Computed values

| Formula | Space group | Case | Method | Remark | Calculated band gap [eV] | expt. |
|---|---|---|---|---|---|---|
| In5Al2NAs6 | Imm2 | - | GGA-PBE | - | 0.00 | - |
| ordered Ta0.5Nb0.5Ir | P4/mmm | (001) biaxial strain, ε = +1.6% | r²SCAN | - | 0.00 | - |
| wurtzite LiI | - | (0001) biaxial strain, ε = -1.5% | GGA-PBEsol | - | 4.33 | LiI (P63mc): optical gap = 6.12 eV (film, exciton spectrum) |
| TiNb2MoN4 | P3m1 | +1% biaxial strain in the (11-20) plane, other dimensions held | GGA-PBEsol | - | 0.00 | - |
| LiBeP | P4/nmm | - | rSCAN | - | 1.52 | - |
| Ga5AlP6 | Cm | - | PBE0@PBE | - | 2.92 | - |
| RuIrCo | P3m1 | under 12 GPa pressure | revPBE | - | 0.00 | - |
| SnS2 | - | two-dimensional structure, in-plane strain: +0.75%, biaxial | HSE06@PBE | - | 2.44 | - |
| Hg2ZnS3 | C2 | - | GGA-PBE | - | 1.61 | - |
| CdZn3Se4 | P-43m | - | GGA-PBE | - | 1.10 | CdZn3Se4 (alloy, F-43m): band gap = 2.46 eV (film, 15 K, photoluminescence) |
| LaYGa2O6 | P4/mmm | - | GW (G₀W₀@PBEsol) | - | 4.37 | - |
| Mg2CdZn2O5 | Imm2 | - | GGA-PBEsol | - | 0.85 | - |
| rock-salt BaS | Fm-3m | - | GW (G₀W₀@PBE) | - | 3.53 | band gap = 4.0 eV |
| KHgSb | P63/mmc | - | PBE+D3(BJ) | doubtful: it relaxed to a cell whose proportions differ from the given one's by over 8% | 0.00 | band gap = 0.2 eV (roughly, an indirect gap, at 10 K, by angle-resolved photoemission, on a single crystal) |
| Pb2ZrTiO6 | P4/mmm | initial symmetry P4/mmm | GGA-PBEsol | - | 2.16 | - |
| CoNi3Si4 | Pm | - | rSCAN | - | 0.00 | - |
| MoW2S9 | Cmmm | at 3 GPa | r²SCAN | - | 0.00 | - |
| HfZrNb2O8 | Pmm2 | - | GGA-PBE | - | 0.00 | - |
| cinnabar-type HgSe | P3121 | (10-10) biaxial strain, ε = +3% | DFT-LDA | - | 0.57 | unstrained HgSe (F-43m): band gap = 0.0 eV (zero-gap material) |
| GaAl2P3 | P3m1 | - | AM05 | - | 1.49 | - |
| Ba4PbSn5O15 | P4/mmm | - | GGA-PBEsol | - | 0.86 | - |
| ordered Mg0.75Zn0.25O | Pm-3m | (001) biaxial strain, ε = -1.6% | SCAN | - | 3.01 | - |
| BiSbSTe2 | Cm | - | DFT-LDA | - | 0.24 | - |
| ordered Ge0.4Si0.6 | Cm | (010) biaxial strain, ε = -1% | rSCAN | - | 0.57 | - |
| CuBiH4 | Cmmm | - | rVV10+U | - | 0.00 | - |
| ordered Cu2Sb0.5As0.5 | P4mm | (001) biaxial strain, ε = +0.75% | DFT-LDA | - | 0.00 | - |
| Cs2SbNbO6 | P4/mmm | - | GGA-PBE | - | 0.00 | - |
| ordered Mg0.5Hg0.5S | R3m | (0001) biaxial strain, ε = +1.5% | r²SCAN | - | 1.06 | - |
| HfTa3 | Cmmm | [001] axis strained uniaxially by +3% | GGA-PBE | - | 0.00 | - |
| TiSiO4 | C2 | +1.5% (100) biaxial strain, out-of-plane dimension fixed | GGA-PBE | - | 3.43 | - |
| ordered Sn0.5Ge0.5O2 | P21/c | (001) biaxial strain, ε = +1.6% | GW (G₀W₀@PBE) | - | 1.50 | - |
| CdSiP2 | P3m1 | cell parameters taken from GeSiP2 | r²SCAN+rVV10 | - | 0.00 | unstrained CdSiP2 (chalcopyrite, I-42d): band gap = 2.1 eV (300 K) |